Computed values

When WNb5Al2 in P-4m2, No. 115 is calculated with PET-OMat-S (machine-learned potential), the arithmetic mean of the Voigt and Reuss shear moduli is 56.66 GPa, the Young's modulus (Voigt–Reuss–Hill average) is 152.0 GPa, the elastic modulus C11 is 252.3 GPa, the elastic modulus C12 is 113.4 GPa, the elastic modulus C13 is 118.6 GPa and the elastic modulus C33 is 231.9 GPa.

We ran r²SCAN on TiAl2 in I4_1/amd, No. 141 (biaxial ε∥ = +1%, (001) plane) and found that its volume per atom is 15.9 Å³ per atom. Experimentally, unstrained TiAl2 (Cmmm) has a volume of 16.09 Å³/atom (diffraction).

When PbIn2Te4 in I422, No. 97 (with the lattice vectors of BaIn2Te4) is calculated with HSE, the theoretical direct gap Eg,dir is 1.416 eV and the hole effective mass mh* harmonically averaged over directions is 0.363 m_0.

We ran MACE-MPA-0 (machine-learned potential) on Ta3Cu2 in I4/mmm, No. 139 and found that its heat of formation is 0.06 eV atom⁻¹.

We ran r²SCAN on ordered Sr0.5Ca0.5AuF4 in I422, No. 97 (remark: doubtful: a missing or small moment may come from starting with too little spin, or none) and found that its D(E) averaged from about 0.4 eV below to about 0.4 eV above EF is 0.439 states/eV per atom.

We ran HISS on CoNi4 in I4/m, No. 87 and found that its magnetic moment per atom is 0.97 μB per atom.

When Sc3Au2Cu in P-3m1, No. 164 is calculated with BLYP, the D(E) averaged from about 0.4 eV below to about 0.4 eV above EF is 0.892 states/eV per atom.

When ordered In0.75Al0.25P0.75As0.25 in Pm, No. 6 is calculated with PET-OMAD-S (machine-learned potential), the volume per atom is 24.7 Å³ per atom.

We ran rev-vdW-DF2 on SbSeI in Pnma, No. 62 (+2.25% biaxial strain in (001), no Poisson relaxation) and found that its strain energy per atom is 4.403 meV atom⁻¹ and its direction-averaged in-plane stress σip (positive for tension) is 0.955 GPa.

When Mn2Fe3Pt5 in P4/mmm, No. 123 (with the lattice vectors of Mn2Fe3Ni5) is calculated with MACE-MPA-0 (machine-learned potential), the elastic modulus C44 is 271.5 GPa, the Poisson's ratio (Hill) is 0.291, the longitudinal sound velocity vl (polycrystalline) is 6.411 km s⁻¹, the isotropic aggregate VS is 3.478 km s⁻¹ and the elastic-constant Debye temperature TD is 511.2 K.

When CaIr2In2 in I4/mmm (+3% uniaxial strain along [001], other dimensions held) is calculated with vdW-DF-C09, the theoretical electronic band gap is 0.00 eV.

We ran r2SCAN+D3(BJ) on InBi2Te4 in R3m, No. 160 (R3m configuration, 10% heteroatomic pairs) and found that its theoretical electronic band gap is 0.00 eV.